First-principles data

Q: What does DFT (PBEsol) give for Li4GeO4 in Cmcm, orthorhombic?
A: The volume per atom is 9.6 Å^3/atom.
Experiment gives it a volume of 9.60 Å³/atom (diffraction).

Q: What does PET-OMat-S (machine-learned potential) give for MnFeSi2 in P2_1, monoclinic?
A: The volume per atom is 11.2 Å^3/atom.

Task: estimate the DFT (r2SCAN) result for Fe13Sn3 in Pm-3m.
Answer: volume per atom 13.3 Å^3/atom

Q: What does SCAN give for Cu3VSSe3 in R3m?
A: The volume per atom is 20.9 Å^3/atom.

Task: estimate the r2SCAN+D3(BJ)-ATM result for Sc3P2 in Pnma, orthorhombic.
Answer: volume per atom 18.7 Å^3/atom

Task: estimate the hybrid DFT (HSE06) result for HfAgAu3 in Amm2, orthorhombic.
Answer: volume per atom 18.2 Å^3/atom

Q: What does DFT (r2SCAN) give for MnCr3Pt12 in Im-3m, cubic?
A: The volume per atom is 14.8 Å^3/atom.

Q: What does DFT (r2SCAN) give for MoGeSi in Fmm2?
A: The volume per atom is 14.2 Å^3/atom.

Task: estimate the PET-OMat-S (machine-learned potential) result for Ru5Rh in Cm, monoclinic.
Answer: volume per atom 13.8 Å^3/atom

Q: What does DFT (r2SCAN) give for Fe5Ni in P-1?
A: The volume per atom is 11.6 Å^3/atom.

Task: estimate the MACE-MPA-0 (machine-learned potential) result for Cd5S2SeTe2 in Cm, monoclinic.
Answer: volume per atom 30.9 Å^3/atom

Q: What does MACE-MPA-0 (machine-learned potential) give for LaCrOSe2 in C2/m, monoclinic?
A: The volume per atom is 19.9 Å^3/atom.